- LiCoPO4 (space group Cc): r²SCAN+U shear modulus 28 GPa, Young's modulus 74 GPa; vs measured: LiCoPO4 (Pnma): Young's modulus 106 GPa (polycrystal, 98% dense, nanoindentation)
- Ti3InC2 (space group P63/mmc): DFT-r2SCAN shear modulus 122 GPa, Young's modulus 293 GPa